{"compound": "3R-LaCuO2", "system": "under biaxial strain of -1.2% in the (0001) plane", "method": "PET-OMAD-S (machine-learned potential)", "lowest zone-centre optic mode frequency (negative when imaginary) [cm^-1]": 117.9}
{"compound": "monoclinic Cd1 Mg2 S2 Te3 Zn2", "space_group": "Cm", "method": "PET-OMAD-S+D3(BJ) (machine-learned potential)", "volume [Å^3/atom]": 26}
{"compound": "monoclinic Mg1 Se2 Te2 Zn3", "space_group": "Cm", "method": "r2SCAN", "lowest zone-centre optic mode frequency (negative when imaginary) [cm^-1]": 48.39}
{"compound": "orthorhombic ordered Sr0.25Ca0.75Te", "space_group": "Cmmm", "method": "PET-MAD-S 1.6 (machine-learned potential)", "volume [Å^3/atom]": 34}
{"compound": "L12 Mg3In", "method": "rev-vdW-DF2", "remark": "without LO-TO splitting", "highest optical phonon frequency at Γ [cm^-1]": 235}
{"compound": "AlN", "space_group": "Fm-3m", "system": "+1.6% uniaxial strain along [111]", "method": "r2SCAN", "strain-induced change in total energy [meV per atom]": 4.556, "uniaxial stress σ (positive in tension) [GPa]": 11.35}
{"compound": "Lu2YAlO6", "space_group": "R-3", "method": "mBJ", "computed smallest valence-to-conduction band gap at the same k-point [eV]": 6.257}
{"compound": "triclinic Cl3 Ga1", "space_group": "P-1", "system": "under an applied pressure of 3 GPa", "expt.": "Cl3 Ga1 (C2/m) at ambient pressure: volume 29.31 Å³/atom (diffraction)", "method": "rVV10", "volume [Å^3/atom]": 23}
{"compound": "trigonal Cu4 S1 Se1 Te2", "space_group": "P3m1", "system": "under biaxial strain of +1% in the (10-10) plane", "method": "PBEsol", "density of states within about 0.2 eV of the Fermi energy [states/eV per atom]": 0.695, "strain-induced change in total energy [meV per atom]": 0.827, "half-trace of the in-plane stress tensor (compression negative) [GPa]": 0.603}
{"compound": "Cu2GeS3", "space_group": "Cmc21", "expt.": "Cu2GeS3 (Cc): band gap 1.65 eV (powder, 295 K, quantum-efficiency edge)", "method": "HISS", "computed band gap [eV]": 2.0}
{"compound": "NbWS4", "space_group": "Amm2", "method": "LDA", "density of states within about 0.2 eV of the Fermi energy [states/eV per atom]": 0.440}
{"compound": "tetragonal Au1 Zr1", "space_group": "P4/nmm", "method": "MACE-MPA-0 (machine-learned potential)", "lowest zone-centre optic mode frequency (negative when imaginary) [cm^-1]": 85.24}
{"compound": "monoclinic Cd1 Ge2 I6", "space_group": "C2/m", "method": "rVV10", "formation energy [eV per atom]": -0.8}
{"compound": "B19 TiPd", "space_group": "Pmma", "expt.": "TiPd (Pm-3m): volume 16.08 Å³/atom (diffraction)", "method": "rMS-RPBEl", "volume [Å^3/atom]": 16}
{"compound": "monoclinic Al2 B1 Ga1 N4", "space_group": "Pm", "method": "r2SCAN+SOC", "formation energy [eV per atom]": -1.1}
{"compound": "trigonal S1 Te1 Ti1", "space_group": "P-3m1", "system": "under biaxial strain of -3% in the (0001) plane", "method": "LDA", "density of states within about 0.2 eV of the Fermi energy [states/eV per atom]": 0.531, "strain-induced change in total energy [meV per atom]": 15.14, "half-trace of the in-plane stress tensor (compression negative) [GPa]": -3.958}
{"compound": "D03 Fe3Ga", "space_group": "Fm-3m", "system": "at 6 GPa", "method": "r2SCAN+SOC", "net magnetic moment μ [Bohr magnetons per atom]": 1.9}
{"compound": "ZnGa4P4S", "space_group": "R3m", "method": "MACE-MPA-0 (machine-learned potential)", "formation energy [eV per atom]": -0.5}
{"compound": "orthorhombic Cu2 S2 Si1 Te1", "space_group": "Imm2", "system": "under an applied pressure of 16 GPa", "method": "PET-OMat-S+D3(BJ) (machine-learned potential)", "volume [Å^3/atom]": 17}
{"compound": "tetragonal Pt1 Sn1 Sr1", "space_group": "P4/nmm", "method": "r2SCAN+SOC", "density of states within about 0.2 eV of the Fermi energy [states/eV per atom]": 0.610}
{"compound": "orthorhombic Gd1 O3 Sc1", "space_group": "Pnma", "system": "-1% [001] uniaxial strain", "method": "HSE06", "lowest zone-centre optic mode frequency (negative when imaginary) [cm^-1]": 85.83}
{"compound": "Ti2Pt2S3Se5", "space_group": "Pm", "system": "+2.25% uniaxial strain along [001]", "method": "r2SCAN+D3(BJ)", "lowest zone-centre optic mode frequency (negative when imaginary) [cm^-1]": -66.16}
{"compound": "tetragonal Al1 P1", "space_group": "P42/mnm", "expt.": "Al1 P1 (cubic, F-43m): density 2.4 g/cm³ (300 K)", "method": "r2SCAN", "lattice constant a [Å]": 6.643, "cell length c [Å]": 3.898, "ρ_calc [g/cm^3]": 2.238, "⟨dNN⟩ [Å]": 2.355, "average distance between Al and its 4 nearest neighbours [Å]": 2.372}
{"compound": "monoclinic Br2 I3 In1 K4", "space_group": "C2/m", "system": "+2% [010] uniaxial strain", "method": "PBEsol", "lowest zone-centre optic mode frequency (negative when imaginary) [cm^-1]": 16.78, "orientationally averaged electronic relative permittivity εr,∞": 3.487, "n_avg (long-wavelength limit, mean over directions)": 1.867}